{"formula": "Rb1 Se2 Tb1", "sg": "R-3m", "xc": "MS2", "ΔE_f [eV per atom]": -1.83}
{"formula": "B4 W1", "sg": "P63/mmc", "xc": "r²SCAN", "cell length a [Å]": 2.951, "cell parameter along the c axis [Å]": 10.953}
{"formula": "Al3 Li1 N4 Sr1", "sg": "P-1", "xc": "rVV10", "ΔE_f [eV per atom]": -1.26}
{"formula": "marcasite-type OsSb2", "xc": "PBE0", "ΔE_f [eV per atom]": -0.20, "experiment": "formation enthalpy -22.2 kJ/mol (powder, high-temperature direct synthesis calorimetry)"}
{"formula": "fluorite-type LaH2", "sg": "Fm-3m", "xc": "vdW-DF3-opt2", "net spin moment [μB/atom]": 0.00}
{"formula": "P2 S6 Zn2", "sg": "C2/m", "xc": "PBE+D3", "theoretical smallest direct band-gap energy E_g,dir [eV]": 2.39}
{"formula": "Heusler Ni2NbGa", "sg": "Fm-3m", "xc": "LAK", "average volume per atom [Å³ per atom]": 13.6}
{"formula": "Cr1 S1", "sg": "C2/c", "xc": "OFR2", "remark": "in its own antiferromagnetic order", "net spin moment [μB/atom]": 0.00}